With vdW-DF-cx, we obtain for BiO(IO₃) (bismuthyl iodate) [Pca2₁] a lattice constant a of 5.615 Å, a lattice constant b of 11.001 Å and a lattice constant c of 5.694 Å. In experiments on it, a = 5.658, b = 11.039, c = 5.748 Å (296 K, diffraction, on the paper's own axes).
With vdW-DF2, we obtain for Ga₂Ru [Fddd] a formation energy of -0.14 eV/atom. Experiment gives it a formation enthalpy of -123 kJ/mol (give or take 0.017, by direct synthesis calorimetry).
With HSEsol, we obtain for rock salt potassium bromide [Fm3̄m] (remark: of the electrons alone, at long wavelengths) a refractive index of 1.57 and a birefringence of 0.000. Experiment gives KBr (Fm-3m) a refractive index of 1.54 (infrared window material).
With r2SCAN-L, we obtain for rock salt columbium carbide (remark: the same as its TO mode, since it is a metal in this method) a LO phonon at Γ of 506 cm⁻¹.
Calculations on rutile GeO2 [P42/mnm] with DFT-LDA yield a bulk modulus of 252 GPa. Experiment gives it a bulk modulus of 259 GPa (single crystal, ultrasonics).
With r2SCAN+rVV10, we obtain for TlCr5Se8 [C2/m] a formation energy of -0.82 eV/atom.
Calculations on Heusler GaTiCo₂ with revPBE yield a net magnetic moment of 0.25 μB/atom. As measured, it has a saturation moment per atom of 0.1875 μB.
With r2SCAN+D4, we obtain for V₂Ta Laves phase [Fd3̄m] a net magnetic moment of 0.00 μB/atom.
With r2SCAN+rVV10, we obtain for palladium cobalt oxide delafossite a lattice constant a of 2.814 Å and a lattice constant c of 17.720 Å. When CoPdO2 (R-3m) is measured, a = 2.83, c = 17.73 Å (3R delafossite, 300 K).
With AM05, we obtain for body-centered cubic vanadium metal a volume of 12.9 Å³/atom. Experimentally, it has a volume of 13.85 Å³/atom (diffraction).
With G0W0@r2SCAN, plus r2SCAN's shift by spin-orbit coupling, we obtain for RbAuI3 [C2/m] (on the r2SCAN+rVV10 structure) a calculated least direct gap of 1.06 eV.
Calculations on wurtzite CdS [P63mc] with BEEF-vdW yield a bulk modulus of 50 GPa. Measurements on it find a bulk modulus of 61.4 GPa (hexagonal, single crystal, 293 K, Reuss value from single-crystal elastic constants).
With r2SCAN meta-GGA, we obtain for Cd2SiO4 [Fddd] a lattice constant a of 6.012 Å, a lattice constant b of 9.818 Å and a lattice constant c of 11.867 Å. In the lab, it shows a = 6.011 Å (single crystal, single-crystal X-ray diffraction, on the paper's own axes).
With HSEsol, we obtain for wurtz-stannite CZSiS a volume of 17.7 Å³/atom. In the lab, it shows a volume of 18.26 Å³/atom (296 K, diffraction).
With DD-r2SCANH with spin-orbit coupling, we obtain for cubic caesium lead chloride [Pm3̄m] (geometry: r2SCAN-rVV10) a calculated least direct gap of 2.34 eV.
With BLYP, we obtain for Be₄B (tetraberyllium boride) [P4/nmm] a lattice constant a of 3.360 Å and a lattice constant c of 7.002 Å. In experiments on it, a = 3.38, c = 7.06 Å (295 K).
Calculations on Cd₂SrSb₂ [P3̄m1] (geometry: r2SCAN-rVV10) with TASK yield a calculated least direct gap of 0.71 eV.
With LAK, we obtain for zinc-blende InSb [F-43m] a longitudinal speed of sound of 3.58 km/s, a transverse speed of sound of 2.06 km/s and a Debye temperature of 201 K. Experimentally, it has a longitudinal speed of sound of 3.8 km/s, a transverse speed of sound of 1.91 km/s (293 K) and a Debye temperature of 200 K (zincblende, 0 K).
Calculations on Heusler AlHfNi₂ with optB86b-vdW yield a lattice constant a of 6.052 Å. As measured, AlHfNi2 (Fm-3m) has a = 6.081 Å (Cu2MnAl type).
With HSE06+D3, we obtain for 1T-ZrS2 [P-3m1] an electronic permittivity of 8.02. In the lab, it shows an electronic permittivity of 9.23 (CdI2 type, in the basal plane, 298 K, infrared reflectance).
With revPBE, we obtain for Li₂WO₆Te [P2₁/c] a formation energy of -1.75 eV/atom.
With GGA-PBE, we obtain for L21 GaVNi₂ a net magnetic moment of 0.00 μB/atom.
Calculations on CeNaP₂Se₆ [P2₁/c] with r2SCAN0 yield a volume of 26.1 Å³/atom. Experiment gives it a volume of 25.52 Å³/atom (293 K, diffraction).
Calculations on kyawthuite (bismuth antimonate) [C2/c] with BLYP yield a highest phonon at Γ with LO-TO splitting of 678 cm⁻¹.
Calculations on MnV2O4 [Fd-3m] with DFT-LDA yield a calculated band gap of 0.00 eV.
Calculations on vanadium aluminium carbide MAX phase [P6₃/mmc] with RPBE yield a volume of 12.2 Å³/atom.
Calculations on B20 RuGe with vdW-DF2 yield a lattice constant a of 5.070 Å. Measurements on it find a = 4.846 Å (FeSi type, x-ray diffraction).
With vdW-DF-cx, we obtain for ZnB₁₂O₂₄H₁₀ [P2₁/c] a formation energy of -1.98 eV/atom.
With optB88-vdW, we obtain for α-WB [I41/amd] a volume of 10.5 Å³/atom. When WB (I41/amd) is measured, the volume is 10.27 Å³/atom (diffraction).
With vdW-DF3-opt2, we obtain for CuH (cuprous hydride) [P6₃mc] an elastic constant C33 of 154 GPa, an elastic constant C44 of 33.3 GPa and an elastic constant C66 of 32.4 GPa.
Calculations on CePO₄ (cerous phosphate) [P2₁/c] with BLYP yield an elastic constant C33 of 132 GPa, an elastic constant C44 of 45.0 GPa and an elastic constant C66 of 41.6 GPa.
Calculations on cadmium thiochromite thiospinel with B3LYP yield a formation energy of -1.03 eV/atom.